| Formula | Space group | System | Method | Result | measured |
|---|---|---|---|---|---|
| As2 Si1 Zn1 | Pna2_1 | - | HSE06 | calculated minimum direct band gap 1.902 eV | As2 Si1 Zn1 (I-42d): smallest direct gap 2.13 eV (300 K, A transition, electroreflectance) |
| BaSn3S4 | Cmmm | - | HSEsol | calculated minimum direct band gap 0.312 eV | - |
| Cd2 Hf1 O6 Ti1 | R3 | -1.5% [0001] uniaxial strain | DSH | calculated minimum direct band gap 5.578 eV | - |
| PbAl2SnO6 | Amm2 | - | HSE06 | calculated minimum direct band gap 2.790 eV; median optical transition energy E_med 8.877 eV | - |
| SrMgCr2O8 | I-4m2 | - | HSE06 | calculated minimum direct band gap 3.853 eV | - |
| C16H11N3 | P-1 | external pressure of 2 GPa | non-SCC DFTB+LJ (tight binding) | calculated minimum direct band gap 2.377 eV | - |
| F4 V1 | P2_1/c | opposite spins on successive (001) layers | TPSSh | calculated minimum direct band gap 2.763 eV; maximum atom-resolved spin moment 0.959 μ_B | - |
| Al1 Ga4 In1 N6 | Cmmm | +1.6% [001] uniaxial strain | r2SCAN | calculated minimum direct band gap 1.949 eV | - |
| NaNbWO6 | P-421m | -1% biaxial strain in the (001) plane | GW (G0W0 from HSE06) | calculated minimum direct band gap 4.371 eV | - |
| Ga1 Se2 | P1 | +2.4% [100] uniaxial strain | SCAN | calculated minimum direct band gap 0.971 eV | - |
| Ag1 Na2 P1 S4 | I-4 | - | B1WC | calculated minimum direct band gap 3.008 eV | - |
| NaSnCl3 | Pm | on the lattice of CuSnCl3 | r2SCAN | calculated minimum direct band gap 3.643 eV | - |
| C5H4Br2OS2 | C2/c | at 2 GPa | r2SCAN+D3(BJ) | calculated minimum direct band gap 2.507 eV | - |
| Bi5 Co5 V4 | I-4 | - | LDA | calculated minimum direct band gap 0.783 eV | - |
| Ag1 S2 Sb1 | Pnma | - | DD-r2SCANH | calculated minimum direct band gap 1.937 eV | Ag1 S2 Sb1 (miargyrite, monoclinic, Cc): band gap 1.72 eV (powder, diffuse reflectance spectroscopy) |
| Mg2 S1 Se3 Sn2 | P3m1 | - | SCAN0 | calculated minimum direct band gap 2.632 eV | - |
| CaIn2SiO6 | Cc | -2.4% biaxial strain in the (001) plane | EV93 | calculated minimum direct band gap 2.768 eV | - |
| SiO2 | Cc | - | WC | calculated minimum direct band gap 5.758 eV | SiO2 (P42/mnm): optical gap 8.75 eV (single crystal, 290 K, optical absorption threshold) |
| Ga2Se3 | P61 | - | GW (G0W0 from r2SCAN) | calculated minimum direct band gap 2.277 eV | Ga2Se3 (α, sphalerite, F-43m): smallest direct gap 2.1 eV |
| Ga2 S2 Te1 | I4_1md | -3% isotropic strain within the (110) plane | DD-PBE0 | calculated minimum direct band gap 2.955 eV | - |
| Cd1 Pb2 S4 Sn1 | P4mm | (001) plane strained biaxially by +1.5%, remaining dimensions unchanged | PBE0 | calculated minimum direct band gap 1.161 eV | - |
| C1 O1 Te1 | R3m | external pressure of 2 GPa | optB88-vdW | calculated minimum direct band gap 2.469 eV | - |
| Al1 As3 Ga3 P1 | Pmm2 | uniaxial strain ∥ [100]: +3%, transverse dimensions constant | r2SCAN | calculated minimum direct band gap 1.259 eV | - |
| Al1 As4 B3 | R3m | +1% [1-100] uniaxial strain | HSE12 | calculated minimum direct band gap 1.858 eV | - |
| C20H16Br2 | P-1 | +0.8% biaxial strain in the (001) plane | LDA | calculated minimum direct band gap 3.348 eV | - |
| As2 Ga1 In3 Sb2 | Fmm2 | +0.75% isotropic strain within the (001) plane | mBJ | calculated minimum direct band gap 0.314 eV | - |
| Ca4 Ge1 Mg4 Si3 | I4mm | +1.5% isotropic strain within the (001) plane | SOGGA11 | calculated minimum direct band gap 0.374 eV | - |
| C4H6N2O4 | P-1 | external pressure of 3 GPa | HSE06+D3(BJ) | calculated minimum direct band gap 4.686 eV; harmonic mean of the directional hole effective masses 4.073 m₀ | - |
| Ba3Mg4Zn2Sb6 | P31m | -0.8% uniaxial strain along [11-20] | TM | calculated minimum direct band gap 0.764 eV | - |
| C8H26Al2N4 | P-1 | (001) plane strained biaxially by +2%, remaining dimensions unchanged | HSE06+D3 | calculated minimum direct band gap 5.093 eV | - |
| Br6 Cd3 Hf1 Se2 | P2_1/c | - | MS1 | calculated minimum direct band gap 2.655 eV | - |
| H10 N2 Pb5 Te2 | C2/c | external pressure of 6 GPa | TPSSh | calculated minimum direct band gap 1.649 eV | - |